NaCd2InS4 (Cm) | r2SCAN meta-GGA | onset of strong absorption (10 per μm): 3.219 eV | reflectance at 589 nm: 17.22 % | refractive index at 589 nm: 2.405 | extinction coefficient at 589 nm: 0.166 | refractive index at 193 nm: 2.261 | extinction coefficient at 193 nm: 1.333
Zr$_4$O$_4$TeS$_3$ (#107) | r2SCAN+D3(BJ) | onset of strong absorption (10 per μm): 2.392 eV | reflectance at 589 nm: 29.95 % | refractive index at 589 nm: 3.415 | extinction coefficient at 589 nm: 0.091 | refractive index at 193 nm: 2.084 | extinction coefficient at 193 nm: 1.763
Ge$_2$O$_3$H$_2$ (#148) | DD-RSH-CAM | onset of strong absorption (10 per μm): 9.394 eV | reflectance at 589 nm: 4.670 % | refractive index at 589 nm: 1.551 | extinction coefficient at 589 nm: 0.000 | refractive index at 193 nm: 1.661 | extinction coefficient at 193 nm: 0.000
HfGe$_2$SiO$_8$ (#59) | HSE06 hybrid DFT | onset of strong absorption (10 per μm): 5.924 eV | reflectance at 589 nm: 10.13 % | refractive index at 589 nm: 1.934 | extinction coefficient at 589 nm: 0.000 | refractive index at 193 nm: 2.272 | extinction coefficient at 193 nm: 0.231
CdTiSi2O7 (C2) | GGA-PBEsol | onset of strong absorption (10 per μm): 3.321 eV | reflectance at 589 nm: 13.30 % | refractive index at 589 nm: 2.148 | extinction coefficient at 589 nm: 0.000 | refractive index at 193 nm: 2.002 | extinction coefficient at 193 nm: 0.698
Sc2AlNbO7 (Cm) | r2SCAN meta-GGA | onset of strong absorption (10 per μm): 4.887 eV | reflectance at 589 nm: 11.48 % | refractive index at 589 nm: 2.025 | extinction coefficient at 589 nm: 0.000 | refractive index at 193 nm: 2.400 | extinction coefficient at 193 nm: 0.946
barium metaniobate (BaNb$_2$O$_6$) (#51) | M06-SX | onset of strong absorption (10 per μm): 4.772 eV | reflectance at 589 nm: 13.87 % | refractive index at 589 nm: 2.187 | extinction coefficient at 589 nm: 0.000 | refractive index at 193 nm: 2.498 | extinction coefficient at 193 nm: 1.305
CaAu$_2$Se$_4$ (#88), pressure: 1 GPa | GGA-PBEsol | onset of strong absorption (10 per μm): 1.192 eV | reflectance at 589 nm: 43.86 % | refractive index at 589 nm: 3.704 | extinction coefficient at 589 nm: 2.065 | refractive index at 193 nm: 1.605 | extinction coefficient at 193 nm: 1.877
ScAg$_2$InS$_4$ (#10) | HSE06 hybrid DFT | onset of strong absorption (10 per μm): 3.485 eV | reflectance at 589 nm: 18.71 % | refractive index at 589 nm: 2.525 | extinction coefficient at 589 nm: 0.000 | refractive index at 193 nm: 2.296 | extinction coefficient at 193 nm: 1.705
Sn$_4$SO$_7$ (#146) | HSE06 hybrid DFT | onset of strong absorption (10 per μm): 3.750 eV | reflectance at 589 nm: 16.90 % | refractive index at 589 nm: 2.380 | extinction coefficient at 589 nm: 0.179 | refractive index at 193 nm: 2.269 | extinction coefficient at 193 nm: 0.979
cadmium titanium oxide (CdTiO$_3$) (#62), under uniaxial strain of +0.8% in the [001] direction | evGW0@r2SCAN | onset of strong absorption (10 per μm): 4.208 eV | reflectance at 589 nm: 17.07 % | refractive index at 589 nm: 2.408 | extinction coefficient at 589 nm: 0.000 | refractive index at 193 nm: 1.655 | extinction coefficient at 193 nm: 1.343
CaAgSb (#62), (001) biaxial strain, ε$_∥$ = +1.5%, ε$_⊥$ = 0 | HSE06 hybrid DFT | onset of strong absorption (10 per μm): 1.834 eV | reflectance at 589 nm: 40.56 % | refractive index at 589 nm: 4.347 | extinction coefficient at 589 nm: 0.815 | refractive index at 193 nm: 1.137 | extinction coefficient at 193 nm: 1.748
Tl$_2$SnSeTe (#11) | r2SCAN50 (remark: doubtful) | onset of strong absorption (10 per μm): 2.878 eV
Cs2AlGaC4O12 (P-1), -1% uniaxial strain along [100] | GGA-PBEsol | onset of strong absorption (10 per μm): 5.189 eV | reflectance at 589 nm: 7.669 % | refractive index at 589 nm: 1.766 | extinction coefficient at 589 nm: 0.000 | refractive index at 193 nm: 2.155 | extinction coefficient at 193 nm: 0.550
CdSiP2 (P-4m2) | GGA-PBEsol | onset of strong absorption (10 per μm): 2.148 eV | reflectance at 589 nm: 34.97 % | refractive index at 589 nm: 3.842 | extinction coefficient at 589 nm: 0.431 | refractive index at 193 nm: 1.179 | extinction coefficient at 193 nm: 2.621; vs expt.: CdSiP2 (I-42d): refractive index = 3.11 (at 1064 nm, along c, quoted index for the pump beam)
BaPb2Te3 (P-3m1) | HSE06 hybrid DFT | onset of strong absorption (10 per μm): 2.399 eV | reflectance at 589 nm: 37.65 % | refractive index at 589 nm: 4.174 | extinction coefficient at 589 nm: 0.085 | refractive index at 193 nm: 0.912 | extinction coefficient at 193 nm: 1.371
PoBiBr (#156), under uniaxial strain of +2% in the [11$\bar{2}$0] direction | r2SCAN+D3(BJ) | onset of strong absorption (10 per μm): 1.867 eV | reflectance at 589 nm: 41.80 % | refractive index at 589 nm: 4.510 | extinction coefficient at 589 nm: 0.798 | refractive index at 193 nm: 0.659 | extinction coefficient at 193 nm: 1.228
Sn2MgO3 (Pmn21), +1% biaxial strain in the (001) plane | HSE06 hybrid DFT | onset of strong absorption (10 per μm): 2.444 eV | reflectance at 589 nm: 20.77 % | refractive index at 589 nm: 2.674 | extinction coefficient at 589 nm: 0.009 | refractive index at 193 nm: 1.694 | extinction coefficient at 193 nm: 0.870
YSc$_3$InN$_5$ (#44) | GW (G0W0@HSE06) | onset of strong absorption (10 per μm): 2.806 eV | reflectance at 589 nm: 25.82 % | refractive index at 589 nm: 3.066 | extinction coefficient at 589 nm: 0.014 | refractive index at 193 nm: 2.604 | extinction coefficient at 193 nm: 1.510
PbSnMgTe3 (C2) | HSE06 hybrid DFT | onset of strong absorption (10 per μm): 1.552 eV | reflectance at 589 nm: 51.58 % | refractive index at 589 nm: 5.356 | extinction coefficient at 589 nm: 1.962 | refractive index at 193 nm: 1.445 | extinction coefficient at 193 nm: 1.960
As$_4$Se$_2$S$_3$ (#15), under uniaxial strain of -2.4% in the [100] direction | rev-vdW-DF2 | onset of strong absorption (10 per μm): 1.387 eV | reflectance at 589 nm: 42.44 % | refractive index at 589 nm: 4.013 | refractive index at 193 nm: 1.566 | extinction coefficient at 193 nm: 1.849
SeOCl$_2$ (#11), pressure: 2 GPa | HSEsol | onset of strong absorption (10 per μm): 4.270 eV | reflectance at 589 nm: 13.73 % | refractive index at 589 nm: 2.177 | extinction coefficient at 589 nm: 0.000 | refractive index at 193 nm: 1.462 | extinction coefficient at 193 nm: 1.212
Kr (Fm-3m) | DFT-LDA | onset of strong absorption (10 per μm): 7.591 eV | reflectance at 589 nm: 5.258 % | refractive index at 589 nm: 1.595 | extinction coefficient at 589 nm: 0.000 | refractive index at 193 nm: 1.810 | extinction coefficient at 193 nm: 0.000; vs expt.: Kr (solid, Fm-3m): refractive index = 1.346 (at 546.1 nm, solid at the triple point)
SrBi$_2$O$_6$ (#162), under uniaxial strain of +1% in the [11$\bar{2}$0] direction | r2SCAN meta-GGA | onset of strong absorption (10 per μm): 2.799 eV | reflectance at 589 nm: 16.31 % | refractive index at 589 nm: 2.351 | extinction coefficient at 589 nm: 0.083 | refractive index at 193 nm: 2.148 | extinction coefficient at 193 nm: 0.611